Ti2MoAl [Fm-3m] was studied in PBEsol, where its volume equals 15.5 Å³/atom.
MgCu2 [Fd-3m, cubic] was studied in PET-OMat-S (machine-learned potential), where its volume equals 14.4 Å³/atom. Measurements on MgCu2 (Fd-3m) find a volume of 14.42 Å³/atom (diffraction).
Within MACE-MPA-0 (machine-learned potential), gallium selenide [P6_3/mmc, hexagonal] is found to have a volume of 21.9 Å³/atom. Experiment gives GaSe (P-6m2) a volume of 24.14 Å³/atom (diffraction).
Th3Sc [Pm-3m, cubic] was studied in r2SCAN, where its volume equals 30.7 Å³/atom.
Within r2SCAN, WNbO4 [Cmmm, orthorhombic] is found to have a volume of 11.4 Å³/atom.
Within PBE, spinel CdIn2O4 [Fd-3m] is found to have a volume of 14.5 Å³/atom. In experiments on it, the volume is 13.75 Å³/atom (diffraction).
BaSrHfZrO6 [Pmmm, orthorhombic] was studied in PBEsol, where its volume equals 14.3 Å³/atom.
Ge3Si [P-4m2, tetragonal] was studied in PBEsol, where its volume equals 22.0 Å³/atom.